LaZn2In(001) slab (space group #51), film 23.0 angstroms in thickness by HSE06 -> calculated VBM–CBM gap 0.0 eV
beta-RbCrCl3 by SOGGA (remark: not the ground state) -> largest on-site spin moment 3.632 μ_B
YVO3 (space group #62) by BEEF-vdW -> density of electronic states g(E) within roughly 0.4 eV on either side of the Fermi level 0.481 states/eV per atom, spin polarization P close to the Fermi level 99.71 %, largest on-site spin moment 1.797 μ_B [measured: ordered moment 1.6 μB (distorted perovskite, below 71 K, for V, neutron scattering)]
IrPdPtAgO6 (space group #146) by MS1 -> density of electronic states g(E) within roughly 0.4 eV on either side of the Fermi level 0.565 states/eV per atom, IrPt2AgO6–IrPd2AgO6 mixing energy (R3 endmembers as reference) 13.14 meV/atom